First-principles data

Formula & Symmetry & System & Theory & Remark & Mean atomic volume [A^3/atom] & experimental value \\
\hline
silver iron oxide (AgFeO2) & R-3m & - & GGA-PBEsol & - & 11 & volume 12.39 Å³/atom (diffraction) \\
CrReS6 & P4/m & pressure: 20 GPa & GGA-PBEsol & - & 17 & - \\
ScAlN2 & C2/m & - & PET-MAD-S 1.6 (machine-learned potential) & - & 10 & - \\
Ni7Al2Ge2 & P-6m2 & -2.25% (0001) biaxial strain & MACE-MPA-0 (machine-learned potential) & - & 12 & - \\
Sr2PbTi3O9 & P4/mmm & - & PET-OMat-S (machine-learned potential) & - & 12 & - \\
In2GeSiO7 & Cm & -1.6% (100) biaxial strain & GGA-PBEsol & - & 12 & - \\
HfTiSi4 & Amm2 & +1.5% biaxial strain in the (001) plane & PW91 & - & 16 & - \\
Sc2Bi2Te3 & R-3m & - & LDA & - & 30 & - \\
ZrS & P4/nmm & - & LDA & - & 17 & volume 19.88 Å³/atom (diffraction) \\
wurtzite aluminium phosphide & P63mc & - & GGA-PBE & - & 21 & - \\
Cd3MgSn2O8 & Pm & -2% (100) biaxial strain & SevenNet-l3i5 (machine-learned potential) & - & 12 & - \\
In6GaSbAs6 & R3m & pressure: 0.5 GPa & MACE-MPA-0 (machine-learned potential) & - & 29 & - \\
FeOCl-type zirconium chloronitride & - & - & LDA & - & 19 & ZrNCl (R-3m): volume 17.29 Å³/atom (diffraction) \\
Ti7CN6 & R-3m & - & PET-MAD-S 1.6 (machine-learned potential) & - & 10 & - \\
Co2InSb & P21 & - & r²SCAN & - & 15 & - \\
WS3 & P4/ncc & - & revTPSS & - & 26 & - \\
wolframite-type scandium orthoniobate & - & -1% (001) biaxial strain & PET-OMAD-S (machine-learned potential) & - & 11 & - \\
H3Cu2O3Cl & R-3m & +1.6% (10-10) biaxial strain & MACE-MPA-0 (machine-learned potential) & - & 11 & unstrained H3Cu2O3Cl (R-3m): volume 10.50 Å³/atom (diffraction) \\
TiS2 & P-3m1 & +1.2% uniaxial strain along [1-100] & LDA & - & 17 & unstrained TiS2 (P-3m1): volume 19.14 Å³/atom (diffraction) \\
Sn2Ge5Si5 & Pm & - & GFN1-xTB (tight binding) & - & 25 & - \\
sodium yttrium tetrafluoride (NaYF4) & R-3m & - & LDA & - & 13 & - \\
magnesium selenate (MgSeO4) & Cmcm & - & GGA-PBEsol & - & 12 & - \\
Ag2CuAl & I-4m2 & - & MACE-MPA-0 (machine-learned potential) & - & 16 & - \\
NaS & Pm-3m & - & GGA-PBEsol & - & 19 & NaS (R-3m): volume 26.23 Å³/atom (diffraction) \\
rhombohedral double perovskite Ba2BiSbO6 & - & - & r²SCAN & - & 16 & volume 15.66 Å³/atom (diffraction) \\
Ta2W3 & Fmmm & +1.2% (010) biaxial strain & SevenNet-0 (machine-learned potential) & - & 17 & - \\
In2GaAs3 & I-4m2 & - & LDA & - & 26 & - \\
SiSn & R3m & -1% (0001) biaxial strain & GGA-PBE & - & 28 & - \\
TeSe & P63mc & - & SevenNet-0 (machine-learned potential) & doubtful: it relaxed to a cell whose proportions differ from the given one's by over 8% & 43 & - \\
RbVCrO6 & Imma & - & LDA & - & 13 & - \\
Ga2TiO5 & C2/c & -0.8% uniaxial strain along [010] & PET-MAD-S 1.6 (machine-learned potential) & - & 10 & - \\
Sc3SbSe3Te3 & Pm & - & r2SCAN+rVV10 & - & 28 & - \\